Computed values

* InAlN2 in P3m1, +1.5% uniaxial strain along [0001], other dimensions held: GW (G0W0@PBE) computed band-gap energy 1.61 eV; vs lab value: Al0.5In0.5N (alloy, wurtzite, P63mc): optical gap = 2.56 eV (film, sputtered on sapphire, degenerate n-type 10^20-10^21 cm-3, Burstein-Moss shifted)
* tetragonal Ag$_{2}$HgI$_{4}$, (001) in-plane biaxial strain of -1.2%: PBE computed band-gap energy 1.20 eV; vs lab value: Ag2HgI4 (I-4): band gap = 2.45 eV (nanostructure, diffuse reflectance)